Simulation summary

monoclinic Ag2ZnSiS2Te2 (C2, no. 5) | DFT (PBEsol) | median energy of the optical transitions 4.083 eV
TlInF6 (R-3) | DFT (PBEsol) | calculated band gap 2.78 eV
tetragonal NbMoAl6 (P4/mmm, no. 123), uniaxial strain ε = -3% along [001] | r2SCAN+SOC | density of states within about 0.2 eV of the Fermi level 0.443 states/eV per atom | energy relative to the unstrained cell 10.68 meV/atom | uniaxial stress, positive in tension -7.627 GPa
monoclinic PbBi2O4 (C2/m, no. 12) | hybrid DFT (HSE06) | density 8.610 g/cm³ | mean distance to the nearest neighbour 2.251 Å | lattice constant a 13.07 Å | lattice constant b 3.435 Å | lattice constant c 6.772 Å | β of the conventional cell 119.1 °
C10H12As2O4 (P-1) | BEEF-vdW | calculated smallest direct gap 3.990 eV
tetragonal Cr5Ir (P4/mmm, no. 123), (001) biaxial strain, ε = -1.5% | PBEsol+DMFT | largest lasting moment of a d shell in the paramagnet 0.359 μB | largest instantaneous moment of a d shell 2.011 μB | mass enhancement of the quasiparticles 1.284
stannite Cu2HgSiTe4 | DFT (r2SCAN) | volume 28.0 Å³ per atom
tetragonal Zr4VGe3 (I4/mcm, no. 140) | PET-OMat-S (machine-learned potential) | bulk modulus 125 GPa
ErPtO2 (R-3m) | SevenNet-0 (machine-learned potential) | elastic constant C44 11.82 GPa | Poisson's ratio (Hill average) 0.397 | longitudinal speed of sound in a polycrystal 3.633 km/s | transverse speed of sound in a polycrystal 1.501 km/s | elastic Debye temperature 200.9 K
rhombohedral NiIn2AlO6 (R3, no. 146) | AM05 (remark: doubtful: it includes the strain energy of another functional's geometry) | energy of formation -1.63 eV per atom
tetragonal Sc2TiCu (P4/mmm, no. 123), uniaxial strain ε = -1.5% along [001] | rSCAN | density of states within about 0.2 eV of the Fermi level 1.165 states/eV per atom | mean Fermi velocity 2.395 10⁵ m/s
Hg4Se3Te (R3m), -1% biaxial strain in the (0001) plane | DFT (PBEsol) | volume 30.1 Å³ per atom
alpha-lead monoxide (P4/nmm, no. 129), shear strain of +6.75% between the [100] and [001] directions | rVV10 | calculated band gap 1.20 eV [lab value: unstrained PbO (P4/nmm): band gap 1.94 eV (300 K, optical absorption)]
orthorhombic PdAgCuS4 (Imma, no. 74), pressure: 3 GPa | DFT (r2SCAN) | volume 18.0 Å³ per atom
monoclinic VCd (P21/m, no. 11) | DFT (PBEsol) | volume 16.7 Å³ per atom
tetragonal NbMn4Mo5 (P4/mmm, no. 123) | DFT (PBEsol) (remark: without LO-TO splitting) | top optical phonon 253 cm⁻¹
cubic V6AgAu (Pm-3, no. 200) | PET-MAD-S 1.6 (machine-learned potential) | longitudinal speed of sound in a polycrystal 5.213 km/s | transverse speed of sound in a polycrystal 2.401 km/s | elastic Debye temperature 331.7 K
NiIn2O4 (Imma) | PBEsol+DMFT | largest lasting moment of a d shell in the paramagnet 1.869 μB | largest instantaneous moment of a d shell 1.905 μB
orthorhombic Al4SiO4 (Cmc21, no. 36) | DFT (r2SCAN) | mean electron mass 0.36 electron masses
triclinic PdS2Br6 (P-1, no. 2), pressure: 2 GPa | GLLB-SC | calculated smallest direct gap 1.693 eV
PbSnTe2 (P4/mmm), -2.25% biaxial strain in the (001) plane | DFT (r2SCAN) | energy relative to the unstrained cell 14.95 meV/atom | mean in-plane stress, positive in tension -3.250 GPa
trigonal HfNb3Si2C6 (P3m1, no. 156) | PBEsol+SOC | density of states within about 0.4 eV of the Fermi level 0.409 states/eV per atom
tetragonal BaTa4S6 (P4/mmm, no. 123) | DFT (PBEsol) | lowest optical phonon at the zone centre (negative if imaginary) 42.65 cm⁻¹
monoclinic Co3PdTe8 (C2/m, no. 12), uniaxial strain ε = -1.6% along [010] | DFT (r2SCAN) | lattice constant a 11.19 Å | lattice constant b 7.559 Å | lattice constant c 8.630 Å | density 7.621 g/cm³ | mean distance to the nearest neighbour 2.552 Å | shortest distance from Co to its first shell of neighbours 2.530 Å
orthorhombic HgMg2Te3 (Imm2, no. 44) | SG4 | bulk modulus 38 GPa
monoclinic Cs2BaSn2Te4 (C2/m, no. 12) | DFT (r2SCAN) | volume 43.2 Å³ per atom
Pb2MgZnS4 (Pm) | DFT (PBEsol) (remark: doubtful) | hole mass (harmonic mean over directions) 0.773 m_e
tetragonal NbGeAs (P4/nmm, no. 129) | vdW-DF-C09 | density of states within about 0.2 eV of the Fermi level 0.322 states/eV per atom
triclinic C15H26O3S (P1, no. 1), pressure: 0.5 GPa | rVV10 | lattice constant a 5.050 Å | lattice constant b 6.243 Å | lattice constant c 12.22 Å | density 1.352 g/cm³ | mean distance to the nearest neighbour 1.126 Å | shortest distance from O to its first shell of neighbours 0.987 Å
monoclinic Cs2Ba2STe2 (C2/m, no. 12) | DFT (r2SCAN) | mean distance from the Ba site to its first shell of neighbours 2.982 Å
tetragonal Ti4Mo (I4/m, no. 87), +1.5% axial strain along [100] at fixed cross-section | DFT (PBEsol) | density of states within about 0.2 eV of the Fermi level 1.556 states/eV per atom | energy relative to the unstrained cell 1.421 meV/atom | uniaxial stress, positive in tension 2.591 GPa
W3S2Se4 (P3m1), +0.5% uniaxial strain along [11-20] | HSE06+D3 | volume 20.0 Å³ per atom